Calculated properties

Within PET-MAD-S 1.6 (machine-learned potential), HfZr₅GaSb₂ (Amm2) is found to have a v_t (polycrystal) of 2.474 km s⁻¹ and a θ_D^el of 293.5 K. Within GFN1-xTB (tight binding), Ga substituting for Si (next to 3 C and 1 Si) in Ge2SiC (R3m) (25% Ga) is found to have a density of states within about 0.4 eV of the Fermi energy of 0.179 states/eV per atom. A slab model of the (010) surface of MgPdF₄ (thickness ≈ 13 Å, indexed as {110} in the underlying tetragonal cell, H substituted for the outermost F) was studied in DFT (r2SCAN), where its density of states within about 0.2 eV of the Fermi energy equals 0.448 states/eV per atom. A neutral Te vacancy (site 2 of 2) in Y8PtGe3Te4 (R-3m) (32-atom cell) was studied in optB88-vdW, where its density of states within about 0.4 eV of the Fermi energy equals 0.518 states/eV per atom. Within WC+SOC, a slab model of the (100) surface of Ti₃GaAl₂ (thickness ≈ 8 Å, indexed as {112} in the underlying tetragonal cell, Sn substituted for the outermost Al) is found to have a density of states within about 0.2 eV of the Fermi energy of 0.986 states/eV per atom. CoPd₂PtSe₆ (R3̄) was studied in PET-OMat-S (machine-learned potential), where its bulk modulus K equals 50 GPa. CaGe₂ (calcium digermanide) (P3̄m1) was studied in DFT (r2SCAN), where its a equals 3.986 Å and its cell length c equals 20.63 Å. The (010) surface of PtNi2Ag3O6 (C2/m) (4.5 Å film) was studied in DFT (r2SCAN), where its average nearest-neighbor distance equals 1.954 Å, its extent of the slab's atomic coordinates along the surface normal equals 2.895 Å and its separation of the closest pair of atoms equals 1.882 Å. A Pb-on-In substitution in HfAu₂In (Fm3̄m) (on 1 of 8 sublattice sites) was studied in HLE17, where its density of states within about 0.4 eV of the Fermi energy equals 0.399 states/eV per atom. Within DFT (PBEsol), Mo₂AsS₂ (P1̄) is found to have a density of states within about 0.4 eV of the Fermi energy of 0.379 states/eV per atom. Within hybrid DFT (HSE06), the orthorhombic BaCu₂Se₂(001) surface (d_slab = 5.3 Å) is found to have a calculated minimum vertical band gap of 1.405 eV. When bulk BaCu2Se2 (Pnma) is measured, the band gap is 1.63 eV (diffuse reflectance). Within hybrid DFT (HSE06), InAl₃Sb₂As₂ (P1) is found to have an atomic volume of 27.3 A^3/atom. A neutral vacancy on the N sublattice (next to 1 Al, 3 Sc and 2 Y) in YSc₃Al₂N₆ (C2/m) (36-atom supercell, elemental reference states) was studied in MACE-MPA-0 (machine-learned potential), where its defect formation enthalpy ΔH_f equals 3.03 eV. SrAu3Si2 (P-1) was studied in DFT (PBEsol), where its density of states within about 0.4 eV of the Fermi energy equals 0.374 states/eV per atom. Within DFT (r2SCAN), NbNO (C2/m) is found to have an atomic volume of 13.5 A^3/atom. Measurements on NbNO (P21/c) find a volume of 10.65 Å³/atom (diffraction). Within r2SCAN+D3(BJ), a two-dimensional crystal of NbOBr₂ (niobium oxide dibromide) (P1̄) (1 ML) is found to have an electron affinity of 4.85 eV. Within DFT (r2SCAN), a Nb-on-Ti substitution (site 1 of 3) in Ti₅RuFe₄ (P4/mmm) (on 1 of 20 sublattice sites) is found to have a substitution energy E_sub of 0.87 eV. Sc₄AsTe₃ (I4/mmm) was studied in DFT (r2SCAN), where its a equals 5.771 Å, its cell length c equals 11.73 Å, its D_calc equals 5.421 g/cm3, its average nearest-neighbor distance equals 2.786 Å and its separation of the closest pair of atoms equals 2.607 Å. Neutral interstitial H in Ti₄MnSe₈ (I4̄m2) (26 atoms per supercell) was studied in HISS, where its net magnetic moment of the simulation cell (spin only) equals 13 μB and its max. atomic spin moment m_s equals 4.417 μB. Within DFT (r2SCAN), a Si-on-N substitution in CsC₂N₂I₃ (Pmmn) (on 1 of 8 sublattice sites) is found to have a substitution energy E_sub of 3.97 eV. Within MACE-MPA-0 (machine-learned potential), an Au-on-Pt substitution in L12 Pt₃Al (on 1 of 24 sublattice sites) is found to have a substitution energy E_sub of 0.65 eV. Ca2TiRh4As3 (P-4m2) was studied in r2SCAN+SOC, where its density of states within about 0.4 eV of the Fermi energy equals 0.570 states/eV per atom. Within DFT (PBEsol), Pb3Te2Br2 (P-1) is found to have a calculated bandgap energy of 0.99 eV. Within mBEEF, Cs4RhO4 (C2/m) is found to have a magnetic moment per atom of 0.33 Bohr magnetons per atom.